Simulation summary

1. Cs4FeCr2F12 in C2/m, monoclinic: r²SCAN+U volume 16.6 Å³/atom
2. V5B4S4 in Pm, monoclinic: PBE density 4.61 g/cm³, cohesive energy 5.73 eV/atom, states at Fermi level 0.47 per eV per atom
3. Li3RuO4 in P2/c, monoclinic: r²SCAN+rVV10 largest atomic moment 1.44 μB, magnetisation 0.00 T, lead of parallel spins over the best other order -26 meV per magnetic atom
4. chalcopyrite silver indium selenide in I-42d, tetragonal: r²SCAN+rVV10 density 5.71 g/cm³, energy above competing phases -25 meV/atom [lab value: density = 5.81 g/cm³ (chalcopyrite, X-ray)]
5. Cs3LiSn4 in Cmcm: r2SCAN density 4.40 g/cm³, cohesive energy 2.50 eV/atom
6. Ag2HgSnSe4 in Pmn21: r2SCAN formation energy -0.29 eV/atom
7. Sr2IrH5 in P4/nmm, tetragonal: r2SCAN formation energy -0.70 eV/atom
8. NaMo2O2(PO4)(P2O7) in P-1, triclinic: r²SCAN+U (remark: the magnetic order is undecided) largest atomic moment 0.44 μB, magnetisation 0.00 T, lead of parallel spins over the best other order -3 meV per magnetic atom
9. MnRhO3 in C2, monoclinic: r²SCAN+U volume 10.5 Å³/atom
10. CeIrSi3 in I4mm, tetragonal: r2SCAN density 7.84 g/cm³, states at Fermi level 0.37 per eV per atom
11. Hf9S in P-6m2, hexagonal, compare: mixture: PBE against the same mixture energy in PBE above the mixture of its competing phases 24 meV per atom
12. LuSCl in P21/c, monoclinic: r2SCAN volume 23.2 Å³/atom
13. TmOI (thulium oxyiodide) in P4/nmm, tetragonal: PBE volume 26.0 Å³/atom [lab value: volume = 23.22 Å³/atom (diffraction)]
14. BaSc2ZrSe6 in R-3, rhombohedral: Slack's formula on r²SCAN+rVV10's elastic constants lattice thermal conductivity at 300 K by Slack's formula 2.7 W/(m K)
15. ZnAl2S4 (zinc thioaluminate) in Pc, monoclinic: r²SCAN+rVV10 volume 20.7 Å³/atom [lab value: ZnAl2S4 (Fd-3m): volume = 17.88 Å³/atom (diffraction)]
16. FeVReO7 in R3: r²SCAN+U density 3.64 g/cm³